Computed values

Formula	Space group	System	Method	Remark	Result	measured
Mg2Y Laves phase	-	-	PET-MAD-S 1.6 (machine-learned potential)	-	formation enthalpy -0.1 eV atom⁻¹	formation enthalpy = -36.01 kJ/mol (calorimetry)
Zr3Te2S	R32	-	HSE06	-	calculated Eg 0.0 eV	-
monoclinic CdTaVO6(010) surface	Cm, No. 8	3.7 Å thick film	PBEsol	-	calculated Eg 2.7 eV	-
rhombohedral BiSbTe3	R3m, No. 160	sheet, N = 2 layers	PBE+D3	-	electron affinity (EA) 4.4 eV	-
rhombohedral Sc2BiAlO6	R3, No. 146	-	PBE	-	unit-cell edge length a 5.394 Å; cell length c 14.57 Å; density 5.724 g/cm^3; mean NN distance 2.021 Å; mean interatomic distance between scandium and its 6 nearest neighbouring atoms 2.151 Å	-
orthorhombic ordered Hf0.25Zr0.25Ti0.5O2	Imm2, No. 44	niobium atom occupying a titanium lattice site (NbTi) (site 1 of 2), substituted fraction x = 1/6	r2SCAN+rVV10	doubtful: it includes the strain energy of another functional's geometry	energy of substitution 2.2 eV	-
orthorhombic ordered Ge0.25Si0.75O2	Immm, No. 71	-	PBEsol	-	calculated max. energy gap near EF 3.803 eV; calculated HOMO-LUMO gap 3.803 eV	-
orthorhombic Ga(010) surface	Cmce, No. 64	3.8 Å thick film	PBEsol	-	surface energy σ 0.7 J m-2	Ga (Cmce): mean surface energy = 0.77 J/m² (293 K)
rhombohedral GaBNSb(11-20) surface	R3m, No. 160	5.2 Å thick film	PBEsol	-	work function 4.6 eV	-
hexagonal ordered Rb0.5K0.5Ba3	P-6m2, No. 187	neutral rubidium-on-barium antisite defect (RbBa) (site 1 of 2), simulation box of 24 atoms	PBE	-	density of states within about 0.4 eV of the Fermi energy 1.114 states/eV per atom	-
Ge3Si3P4As2	-	sheet	r²SCAN	doubtful	ionisation energy 5.7 eV	-
Sc4COCl4	-	neutral missing scandium atom (VSc) (next to 1 C, 3 Cl and 2 O) in a sheet, simulation box of 20 atoms	PBEsol	-	density of states within about 0.4 eV of the Fermi energy 0.197 states/eV per atom	-
monoclinic SnGe2N4	P21/m, No. 11	neutral missing tin atom (VSn), 28-atom cell, chemical potentials of the pure elements	PBEsol	-	ΔEf 8.0 eV	-
trigonal ordered Mg0.5Cd0.25Zn0.25O	P3m1, No. 156	chlorine atom occupying an oxygen lattice site (ClO) (next to 1 Mg and 3 Zn), with 25% chlorine	LDA	doubtful	total spin moment per cell 0.128 μB; largest local spin magnetic moment μ_spin 0.054 μB	-
tetragonal ordered AgO4I0.5Br0.5	I-4, No. 82	cadmium atom occupying a silver lattice site (CdAg) (site 1 of 2), with 25% cadmium	r²SCAN	-	calculated max. energy gap near EF 0.412 eV; calculated HOMO-LUMO gap 0.000 eV	-
triclinic PtAuSnGe7	P1, No. 1	-	PBE	doubtful: it includes the strain energy of another functional's geometry	energy of mixing ΔE_mix (reference states: PtAuSn8 and PtAuGe8, both in space group C222) 9.275 meV atom⁻¹	-